Simulation summary

| Formula | Space group | System | Method | Remark | Result | measured |
|---|---|---|---|---|---|---|
| CHf5N5Ta | P3m1 | neutral vacancy on the N sublattice (site 3 of 5), periodic cell with 36 atoms | r2SCAN | - | DOS near EF (about ±0.4 eV) 0.278 states/eV per atom | - |
| NaSn3 | Pm-3m | - | revTPSS | - | DOS near EF (about ±0.4 eV) 0.453 states/eV per atom | - |
| MoSe6Te2W3 | P3m1 | neutral Se-on-Te antisite (site 1 of 2), periodic cell with 36 atoms | PBE0@PBE | - | theoretical width of the largest electronic gap close to EF 1.607 eV; theoretical energy of the lowest unoccupied state relative to the highest occupied state 1.607 eV | - |
| intermetallic ZnAl2 | Immm | (001)-oriented surface, 8.5-Å-thick slab | PBEsol | - | workfunction 3.87 eV | - |
| Heusler GaLiPd2 | Fm-3m | neutral Pd-on-Li antisite, pure-element reservoirs, 32-atom supercell | PBE | doubtful: it includes the strain energy of another functional's geometry | formation enthalpy 1.12 eV | - |
| CInZr2 MAX phase | P63/mmc | (10-10)-oriented surface, 5.8-Å-thick slab | PBEsol | - | workfunction 4.12 eV | - |
| CdHgSeTe | R3m | - | PBEsol | - | formation enthalpy -0.30 eV per atom | - |
| molybdenum phosphide | P-6m2 | (11-20)-oriented surface, 6.4-Å-thick slab | PBE | - | workfunction 4.63 eV | - |
| LiMgH3 | R3c | neutral Mg vacancy, 70-atom cell | PBEsol | - | net spin magnetization integrated over the cell 2 μ_B; largest atomic spin magnetic moment 0.109 μ_B | - |
| CoPtGeSi | Pm | Ga substituting for Si (site 1 of 2), 12.5% Ga | r2SCAN | - | DOS near EF (about ±0.4 eV) 0.264 states/eV per atom | - |
| Zr2Si | I4/mcm | - | PBEsol | - | volume 18.8 Å3/atom | volume = 19.29 Å³/atom (diffraction) |
| Ge | P-3m1 | Si substituting for Ge, under -2% of biaxial strain in the (0001) plane, 1 in 36 | rev-vdW-DF2 | doubtful: it includes the strain energy of another functional's geometry | substitutional energy 0.06 eV | - |
| magnesium tin bromide Mg2SnBr6 | C2/m | sheet, 1 ML | PBE+D3(BJ) | - | E_vac − E_VBM 6.31 eV | - |
| Sn3Ge5 | Amm2 | neutral Cu interstitial, 32-atom cell, Ge-rich | MACE-MPA-0 (machine-learned potential) | - | formation enthalpy 0.96 eV | - |
| orthorhombic NiSiTi | Pnma | (100)-oriented surface, 12.2-Å-thick slab | PBEsol | - | average nearest-neighbor distance 2.362 Å; slab thickness d between the centres of the outermost atoms 11.84 Å; smallest interatomic separation 2.219 Å | - |
| AlAsGaP | Cm | (010)-oriented surface, 17.7-Å-thick slab | PBE | - | electron affinity χ 4.24 eV | - |
| TaMo | - | (010) film, about 14 Å thick ({110} on the underlying cubic axes), with Ti for the outermost Ta | PBEsol | - | average nearest-neighbor distance 2.704 Å; distance between the outermost atomic planes 11.42 Å; substituent–host NN distance in the slab 2.738 Å | - |
| HgSbSe3 | - | sheet | PBE | - | direction-averaged hole mass mh (harmonic mean) 0.275 mₑ | - |
| As3Ga5P2 | Imm2 | (100)-oriented surface, 3.9-Å-thick slab | PBEsol+D3 | - | E_vac − E_VBM 5.42 eV | - |
| β-lead(II) oxide | - | - | revPBE+D3(BJ) | - | direction-averaged hole mass mh (harmonic mean) 1.861 mₑ | - |
| intermetallic Li2Sn5 | P4/mbm | - | PBEsol | - | DOS near EF (about ±0.4 eV) 0.334 states/eV per atom | - |
| cadmium zinc telluride CdZnTe2 | - | (11-20) film, approx. thickness: 9 Å, orientation: {110} (parent cubic basis) | HSE06@PBE | - | electron affinity χ 3.33 eV | - |
| β-lutetium pyrosilicate | - | neutral O self-interstitial, pure-element reservoirs, 33-atom supercell | PBE | - | formation enthalpy 1.66 eV | - |
| hcp scandium | P63/mmc | (0001)-oriented surface, 5.1-Å-thick slab | rSCAN | doubtful: it includes the strain energy of another functional's geometry | specific surface energy 1.27 J m⁻² | - |
| iridium ditelluride | C2/m | (010)-oriented surface, 6.0-Å-thick slab | PBE | - | DOS near EF (about ±0.2 eV) 0.579 states/eV per atom | - |
| titanium nickel germanide TiNiGe2 | Pmn21 | (100)-oriented surface, 7.7-Å-thick slab | r2SCAN | - | workfunction 4.42 eV | - |
| MoSi2-type CuHf2 | I4/mmm | neutral vacancy on the Cu sublattice, periodic cell with 27 atoms | PBEsol | - | DOS near EF (about ±0.4 eV) 0.593 states/eV per atom | - |
| lanthanum hafnium tungsten oxide La2HfWO8 | Pc | - | HSE06@PBE | - | theoretical width of the largest electronic gap close to EF 4.697 eV; theoretical energy of the lowest unoccupied state relative to the highest occupied state 4.697 eV | - |
| PbSeO3 | P21/m | sheet, 2 layers | LDA | - | electron affinity χ 2.91 eV | - |
| Cd3SSe2 | Imm2 | (100)-oriented surface, 8.6-Å-thick slab | r2SCAN | doubtful: it includes the strain energy of another functional's geometry | specific surface energy 0.37 J m⁻² | - |
| NbPSe | Immm | (100)-oriented surface, 3.4-Å-thick slab | PBEsol | - | specific surface energy 1.04 J m⁻² | - |
| stishovite (silica) | P42/mnm | (100)-oriented surface, 18.9-Å-thick slab | LDA | doubtful: it includes the strain energy of another functional's geometry | specific surface energy 1.65 J m⁻² | SiO2 (amorphous, fused silica): mean surface energy = 0.3 J/m² (approximate, solid-vapour) |